{"compound": "cubic manganese hexafluorozirconate", "method": "PBEsol", "a-axis length [Å]": 8.211, "experimental value": "a = 8.17 Å (cubic, ordered ReO3 type, X-ray powder diffraction)"}
{"compound": "GaSe", "system": "neutral Se vacancy in a sheet, 36-atom cell", "method": "LDA", "remark": "doubtful", "electron affinity (EA) [eV]": 4.74}
{"compound": "ZnCd₃O₄", "space_group": "P-43m, no. 215", "method": "HSE06", "calculated band gap Eg [eV]": 1.20, "experimental value": "ZnCd3O4 (alloy, Fm-3m): optical gap = 2.8 eV"}
{"compound": "rock-salt NbC", "space_group": "Fm-3m", "system": "neutral Nb vacancy, 32-atom cell, Nb-rich", "method": "PBEsol", "E_f [eV]": 5.24}
{"compound": "ZrTa2C3", "space_group": "I4/mmm", "system": "(001) surface, 6.8 Å film", "method": "PBEsol", "γ_surf [J/m2]": 1.90}
{"compound": "SnWTe4", "space_group": "P-6m2", "method": "rev-vdW-DF2", "a-axis length [Å]": 3.611, "lattice parameter c [Å]": 14.93}
{"compound": "WMoSi₄", "space_group": "Imma, no. 74", "method": "PBEsol", "a-axis length [Å]": 4.521, "cell parameter along the b axis [Å]": 7.818, "lattice parameter c [Å]": 9.042}
{"compound": "Sc₄Se₃Te₃", "space_group": "P2/m, no. 10", "system": "freestanding sheet, layer count 1", "method": "PBE+D3(BJ)", "valence band maximum below the vacuum level [eV]": 5.39}
{"compound": "Cd5S3Se2", "space_group": "Cm", "system": "neutral Cd-on-Se antisite (site 1 of 2), 30-atom cell", "method": "PBEsol+D3(BJ)", "max. atomic spin moment ms [μB]": 0.000}
{"compound": "Cd₄HgTe₅", "space_group": "R3m, no. 160", "system": "(11-20) facet, 9.2 Å slab", "method": "PBEsol", "γ_surf [J/m2]": 0.24}
{"compound": "CrMn₂GaN", "space_group": "Pmm2, no. 25", "system": "titanium incorporated on the chromium sublattice (TiCr) (site 2 of 2), x_Ti = 25%", "method": "LDA", "DOS within ~0.4 eV of EF [states/eV per atom]": 0.989, "spin polarization near EF [%]": 3.68, "net spin magnetization integrated over the cell [μB]": 6.306, "max. atomic spin moment ms [μB]": 0.868}
{"compound": "In₄AlP₂As₃", "space_group": "Cm, no. 8", "method": "r²SCAN", "average volume per atom [Å³/atom]": 26.1}
{"compound": "monoclinic tungsten diphosphide", "method": "PBEsol", "average volume per atom [Å³/atom]": 14.4, "experimental value": "volume = 14.60 Å³/atom (diffraction)"}
{"compound": "scheelite-type lead(II) molybdate", "system": "(001) facet, 9.2 Å slab", "method": "PBE", "electron affinity (EA) [eV]": 4.44}
{"compound": "SnBiSbSe₄", "space_group": "R3m, no. 160", "method": "PBE0", "calculated band gap Eg [eV]": 0.94}
{"compound": "SiGeO₄", "space_group": "P1, no. 1", "method": "HSE06+D3(BJ)", "remark": "doubtful: it includes the strain energy of another functional's geometry", "excess enthalpy over a mechanical mixture of P1 SiO₂ and P1 GeO₂ [meV per atom]": 5.568}